Simulation summary

Compound  Symmetry  System  Functional  Remark  Result  expt.
CaSrTi2O6  Fm-3m  -  DFT (PBE)  -  theoretical band gap 1.9 eV  -
V7FeO12  No. 8  -  PBE+U  -  volume 11 Å³ per atom  -
WReS4  No. 187  at 6 GPa  DFT-LDA  -  density of states within about 0.2 eV of the Fermi level 0.447 states/eV per atom  -
HfPdGe  No. 129  -  PET-OMAD-S (machine-learned potential)  -  elastic constant C11 134.7 GPa; elastic constant C12 94.11 GPa; elastic constant C13 96.21 GPa; elastic constant C33 273.4 GPa; elastic constant C44 -22.77 GPa  -
HgMnSSe  No. 8  -  DFT (PBEsol)  -  energy of formation -0.3 eV per atom  -
BiSbSe2Te  No. 160  -  optB88-vdW  -  elastic constant C33 40.18 GPa; elastic constant C44 22.89 GPa  -
KO3Cl  No. 62  -  DFT (PBE)  doubtful: it includes the strain energy of another functional's geometry  energy of formation -0.7 eV per atom  KO3Cl (P21/m): formation enthalpy -397.73 kJ/mol (298.15 K)
Sn3ZnO4  -  2D slab  HSE06@PBE  doubtful  ionization potential 6.0 eV  -
ZnCr2O4  No. 141  +2.25% biaxial strain in the (001) plane, other dimensions held  PET-OMat-S (machine-learned potential)  doubtful  energy relative to the unstrained cell 12.63 meV/atom; mean in-plane stress, positive in tension 7.793 GPa  -
CoNiGe2  No. 26  -  AM05  -  density of states within about 0.2 eV of the Fermi level 0.335 states/eV per atom  -
chalcopyrite InGaP2  No. 122  -3% biaxial strain in the (001) plane  DFT (PBEsol)  -  energy relative to the unstrained cell 15.26 meV/atom; mean in-plane stress, positive in tension -3.684 GPa  -
chalcopyrite LiInS2  I-42d  -  r2SCAN meta-GGA  -  energy of formation -1.1 eV per atom  -
3R-MoS2  R3m  -0.5% biaxial strain in the (0001) plane  PBE+D3(BJ)  without LO-TO splitting  top optical phonon 465 cm⁻¹  unstrained MoS2 (P63/mmc): highest zone-centre phonon 470 cm⁻¹ (300 K, infrared reflectivity)
cubic LaFeO3  No. 221  at 2 GPa  DFT (PBE)  -  volume 12 Å³ per atom  LaFeO3 (Pnma) at ambient pressure: volume 12.14 Å³/atom (275 K, diffraction)
wurtzite CdTe  -  +2% biaxial strain in the (0001) plane  PET-OMat-S (machine-learned potential)  without LO-TO splitting  top optical phonon 132 cm⁻¹  unstrained CdTe (F-43m): highest zone-centre phonon 141 cm⁻¹ (Raman scattering)
Si7C3Ge4  No. 44  at 10 GPa  DFT-LDA  -  density of states within about 0.4 eV of the Fermi level 0.119 states/eV per atom  -
CuGaSiO4  Cc  +0.5% biaxial strain in the (001) plane  DFT (PBE)  -  mean electron mass 1.43 electron masses  -
In2GaAlSb4  P3m1  -  MACE-MPA-0 (machine-learned potential)  -  elastic constant C44 18.89 GPa; Poisson's ratio (Hill average) 0.297; Vickers hardness (empirical estimate) 3.148 GPa; longitudinal speed of sound in a polycrystal 3.749 km/s; transverse speed of sound in a polycrystal 2.014 km/s; elastic Debye temperature 209.1 K  -
Sn5S2Se3  No. 166  -  HSE06 hybrid DFT  doubtful: the step to a band edge, which was taken from another method's bands, may not hold here  theoretical band gap 0.0 eV  -
CuAu-ordered GaAlN2  -  +3% uniaxial strain along [001]  GW (G0W0@PBE)  -  theoretical band gap 3.9 eV  -
SnSi2CGe2  No. 156  -2% uniaxial strain along [0001]  r2SCAN meta-GGA  -  mean transverse strain 0.370 %  -
SbAlO3  P4mm  at 2 GPa  DFT-LDA  -  mean electron mass 0.32 electron masses  -
rock-salt ScN  Fm-3m  -1.5% biaxial strain in the (001) plane  DFT (PBEsol)  -  lowest optical phonon at the zone centre (negative if imaginary) 270.7 cm⁻¹  -
HfWO4  No. 4  -1.5% biaxial strain in the (001) plane  DFT (PBE)  -  volume 11 Å³ per atom  -
TiMo7  No. 12  -2% uniaxial strain along [001]  PET-OMAD-S (machine-learned potential)  -  energy relative to the unstrained cell 3.628 meV/atom; uniaxial stress, positive in tension -4.044 GPa  -
Ga3Al2P5  No. 8  -3% uniaxial strain along [100]  GFN1-xTB (tight binding)  -  energy relative to the unstrained cell 7.497 meV/atom; uniaxial stress, positive in tension -3.664 GPa  -
NaSbO3  Pm-3m  -  r2SCAN meta-GGA  -  volume 12 Å³ per atom  NaSbO3 (R-3): volume 12.92 Å³/atom (diffraction)
ZrSe2  No. 29  -  DFT-LDA  doubtful: it includes the strain energy of another functional's geometry  energy relative to the P21/c structure 35.51 meV/atom  -
La2YLuO6  Pm  -  r²SCANh  -  theoretical smallest direct gap 5.425 eV  -
Ga3AlN4  No. 215  -  GFN1-xTB (tight binding)  -  volume 13 Å³ per atom  -
Cs2YAuCl6  No. 225  -  WC  doubtful: it includes the strain energy of another functional's geometry  energy of formation -1.9 eV per atom  -
Na3CuI4  No. 166  at 1 GPa  MACE-MPA-0 (machine-learned potential)  -  volume 30 Å³ per atom  -